Calculated properties

crystal; space group; system; functional; result; experiment
β-silicon nitride; -; [0001] axis strained uniaxially by +3%; PBEsol+D3(BJ); theoretical smallest direct gap 3.737 eV; unstrained Si3N4 (cubic spinel, Fd-3m): band gap = 4.8 eV (powder, soft X-ray absorption and emission spectroscopy)
SSe3TiZr; P3m1; pressure: 3 GPa; rev-vdW-DF2; mean atomic volume 21.0 Å3/atom; -
lead bromide iodide; P4/nmm; -; DFT-PBE; "lowest q = 0 optical phonon frequency ν_opt (minus sign if imaginary) -25.31 cm⁻¹; mean high-frequency relative permittivity 6.454; orientationally averaged refractive index in the long-wavelength limit 2.541"; -
In4TeSe2S; R3m; -; DFT (LDA); "c44 12.61 GPa; νH 0.292"; -
BaO6SrTa2; P4/mmm; -; LAK; DOS near EF (about ±0.2 eV) 0.255 states/eV per atom; -
CoGeRuSi; P4mm; biaxially strained by -1% in the (110) plane; DFT (LDA); mean atomic volume 12.3 Å3/atom; -
AgNaSe; P4/nmm; ε_biax = +1.5% in the (001) plane, all other strains zero; DFT (LDA); "E_strained − E_unstrained 2.518 meV per atom; average of the two in-plane principal stresses (tension taken as positive) 1.422 GPa"; -
In2GaAlO6; R3; -; DFT-r2SCAN; theoretical bandgap 2.81 eV; -